Calculated properties

r2SCAN predicts that Pt2Si (Fm-3m) has a ΔHf of -0.75 eV per atom. When Pt2Si (I4/mmm) is measured, the formation enthalpy is -190 kJ/mol (298.15 K, calorimetry).
r2SCAN+U predicts that Nb2CrMg2O8 (P2_1/c) has a ΔHf of -2.84 eV per atom.
r2SCAN predicts that Li5Si2B12 (P-1) has a ΔHf of -0.22 eV per atom.
r2SCAN predicts that MnCN2 (manganese(II) carbodiimide) (P6_3/mmc) has a ΔHf of -0.31 eV per atom.
r2SCAN predicts that Zr3Sc5LiN9 (Fmm2) has a ΔHf of -2.00 eV per atom.
PBEsol predicts that Au3Ti (I4/mmm) has a ΔHf of -0.33 eV per atom.
r2SCAN predicts that PtPd2K3Cs3C6 (Cm) has a ΔHf of -0.09 eV per atom.
r2SCAN+rVV10 predicts that RhNi3NaCs2Te6 (R-3m) has a ΔHf of -0.58 eV per atom.
r2SCAN+rVV10 gives NiHfGe (F-43m) a ΔHf of -0.81 eV per atom.
r2SCAN+U predicts that NbTa3Cu2O11 (Cc) has a ΔHf of -2.67 eV per atom.
HSE06+D3 gives TeO2 (tellurium(IV) oxide) (P2_1/c) a ΔHf of -0.99 eV per atom. Experimentally, TeO2 (P41212) has a formation enthalpy of -322.4 kJ/mol (298 K).
r2SCAN+rVV10 gives Ga2HgTe2 (P-3m1) a ΔHf of -0.23 eV per atom.